First-principles data

## hexagonal zinc telluride (space group P6₃mc), ε_[112̄0] = -1%, uniaxial
r2SCAN results
calculated band gap: 1.8 eV
measured: ZnTe (P63mc): band gap 2.3 eV (nanostructure, micro-photoluminescence of single nanowires at room temperature)

## Mn₅CoNi (space group R3m)
r2SCAN results
calculated band gap: 0.0 eV

## Ca2TaO3 (space group C2/m)
r2SCAN results
remark: doubtful: a missing or small moment may come from starting with too little spin, or none
calculated band gap: 0.0 eV

## BaCu₂O₂ (space group I4₁/amd), in the unit cell of SrCu₂O₂
HSE06 results
remark: doubtful: two programs disagree under PBEsol
calculated band gap: 2.6 eV

## Sc₂Mg₃Ge (space group Pm)
PET-OMat-S (machine-learned potential) results
remark: without LO-TO splitting
highest zone-center phonon frequency: 270 cm⁻¹

## CuGaCl4 (space group I-4)
r2SCAN results
formation energy: -1.1 eV per atom

## Y₄HfN₅ (space group I4/m)
BEEF-vdW results
formation energy: -1.7 eV per atom

## Mg3Y4Fe2 (space group P2/m)
r2SCAN results
density of states within about 0.2 eV of the Fermi level: 0.782 states/eV per atom
spin polarisation near the Fermi level: -7.58 %
shear modulus (Hill average): 23.90 GPa
Young's modulus (Hill average): 60.94 GPa
largest spin moment on one atom: 2.317 μB
Poisson's ratio (Hill average): 0.275

## C6H18Cr2N12 (space group R-3), at 2 GPa
r2SCAN results
remark: doubtful
hole mass (harmonic mean over directions): 7.052 m_e

## HfVSb (space group I4/mmm)
BEEF-vdW results
volume: 19 Å³ per atom

## MnFe₃Al₂ (space group Cmmm)
PET-OMat-S (machine-learned potential) results
remark: without LO-TO splitting
highest zone-center phonon frequency: 388 cm⁻¹

## Zr6GaSi (space group P-6m2)
PBEsol results
density of states within about 0.2 eV of the Fermi level: 0.636 states/eV per atom

## Zr₂GeSbTe₂ (space group P4̄m2)
rSCAN results
remark: doubtful: it includes the strain energy of another functional's geometry
formation energy: -0.8 eV per atom

## KAlSTe (space group I212121)
HSE06 results
mean electron effective mass: 0.29 electron masses

## PtAgF₆ (space group R3̄)
r2SCAN results
formation energy: -1.4 eV per atom

## Pb₆S₅Se (space group C2/m), ε_[100] = -0.8%, uniaxial
M06-SX results
calculated band gap: 0.8 eV

## Y₄InS₃ (space group I4/mmm)
PET-OMat-S (machine-learned potential) results
volume: 24 Å³ per atom

## LiZnAs (lithium zinc arsenide) (space group P6₃mc)
HSE06 results
remark: doubtful: it includes the strain energy of another functional's geometry
formation energy: -0.6 eV per atom

## PdNb₂S₆ (space group C2/m), external pressure of 1.5 GPa
r2SCAN+rVV10 results
density of states within about 0.2 eV of the Fermi level: 0.144 states/eV per atom

## Sr₅Ag (space group P4/mmm)
PET-MAD-S 1.6 (machine-learned potential) results
remark: without LO-TO splitting
highest zone-center phonon frequency: 109 cm⁻¹

## hexagonal tantalum diboride
PBEsol results
bulk modulus: 319 GPa
measured: bulk modulus 336.3 GPa (AlB2-type hexagonal, powder, equation of state from high-pressure X-ray diffraction)

## BaGaBO₄ (space group Pnma)
PBEsol results
volume: 12 Å³ per atom

## Hg₄MgSe₄Te (space group Imm2)
HSEsol results
calculated band gap: 0.2 eV

## CdZnTe₂ (space group P4̄m2), ε_[110] = +2%, uniaxial
PET-OMAD-S (machine-learned potential) results
volume: 31 Å³ per atom

## A15 Mo₃Pt
LDA (VWN) results
density of states within about 0.2 eV of the Fermi level: 1.058 states/eV per atom

## InAl3SbAs3 (space group P3m1)
PET-MAD-S 1.6 (machine-learned potential) results
shear modulus (Hill average): 32.05 GPa
Young's modulus (Hill average): 81.76 GPa
elastic constant C11: 105.9 GPa
elastic constant C12: 42.23 GPa
elastic constant C13: 30.13 GPa
elastic constant C33: 130.0 GPa

## Hf₂GeSiO₈ (space group P4̄m2)
PBEsol results
lattice constant a: 3.761 Å
lattice constant c: 9.957 Å
density: 6.905 g/cm³
mean distance to the nearest neighbour: 1.880 Å
shortest distance from Si to its first shell of neighbours: 1.737 Å
longest distance from Si to its first shell of neighbours: 1.901 Å

## ScPt5Sb (space group P4/mmm)
PBEsol results
density of states within about 0.2 eV of the Fermi level: 0.165 states/eV per atom
shear modulus (Hill average): 77.18 GPa
Young's modulus (Hill average): 205.1 GPa
elastic constant C11: 279.9 GPa
elastic constant C12: 153.2 GPa
elastic constant C13: 166.5 GPa

## NbSbTe (space group P4/nmm)
LDA results
formation energy: 0.0 eV per atom

## NaAgGaAlO₄ (space group C2)
r2SCAN results
density: 4.710 g/cm³
mean distance to the nearest neighbour: 1.921 Å
lattice constant a: 7.132 Å
lattice constant b: 24.23 Å
lattice constant c: 5.031 Å
β of the conventional cell: 134.8 °

## SnSb₂O₆ (space group C2/c)
HSE06 results
calculated smallest direct gap: 0.329 eV

## CuMoO₄ (copper(II) molybdate) (space group Cmcm), ε_[100] = +2.4%, uniaxial
HLE16 results
calculated band gap: 0.3 eV